First-principles data

At the PBEsol level, intermetallic Ca8Ni3Pb (space group #6) (on the lattice of Ca8CuNi3) shows a calculated E_g of 0.0 eV. At the HSE06 level, intermetallic SrZn2Au2Al2 (space group #166) shows an average DOS within approximately ±0.2 eV of the Fermi level of 0.351 states/eV per atom. At the HSE06 level, Fr2AsOF5 (space group #107) (-2.4% uniaxial strain along [110], other dimensions held) shows an electron effective mass of 0.56 m_e. According to HSE06, ordered Mg0.25Cd0.75HfN2 (space group #5) has a formation enthalpy of -1.0 eV/atom. At the HSE06 level, TiSnSSe3 (space group #8) shows a calculated E_g of 0.0 eV. At the MS-B86bl level, Hf2PtSe4Te2 (space group #8) (remark: doubtful: it includes the strain energy of another functional's geometry) shows a formation enthalpy of -0.8 eV/atom. According to HSE06, famatinite-type In0.75Ga0.25As (+3% uniaxial strain along [001]) has a calculated E_g of 0.4 eV. In experiments on unstrained In0.75Ga0.25As (alloy, F-43m), the band gap is 0.57 eV (13 K, photoluminescence). At the WC level, intermetallic PtAlIn (space group #129) (+2.25% uniaxial strain along [100]) shows an average DOS within approximately ±0.2 eV of the Fermi level of 0.391 states/eV per atom. At the LDA level, intermetallic Pu2Rh2In (space group #127) (+2.4% uniaxial strain along [100]) shows a net magnetic moment μ of 1.9 μB per atom. According to HSE06, BaFeS2O8 (space group #164) has a length of lattice vector a of 5.218 angstrom, a cell length c of 7.443 angstrom, a calculated density of 3.645 g/cm³, a ⟨d_NN⟩ of 1.640 angstrom, a minimum distance from Ba to its nearest neighbors of 2.866 angstrom and a largest Ba–ligand distance in the first coordination shell of 3.044 angstrom. According to r²SCAN, Mn3Co4 (space group I4/mmm) has a formation enthalpy of -0.2 eV/atom. According to PBEsol, ZrSeTe (space group I212121) (+1% uniaxial strain along [010]) has an optical transition energy (median) of 3.209 eV, an energy difference ΔE with respect to the unstrained lattice of 0.171 meV per atom and a uniaxial tensile stress (negative in compression) of 0.169 GPa. At the r2SCAN+D3(BJ) level, InGa3Tl4Se8 (space group P3m1) shows a cell volume per atom of 28 Å³/atom. At the r²SCAN level, C3H9Br2ITe (space group #15) (remark: doubtful) shows a hole eff. mass (directional harmonic avg.) of 8.441 m_e. According to PET-OMAD-S (machine-learned potential), AuSbSe (space group #12) has a formation enthalpy of -0.1 eV/atom. At the LDA level, GaP (gallium phosphide) (space group #166) (+4.5% shear strain between [11-20] and [1-100]) shows a calculated E_g of 0.4 eV. In experiments on unstrained GaP (sphalerite, F-43m), the band gap is 2.24 eV (298 K).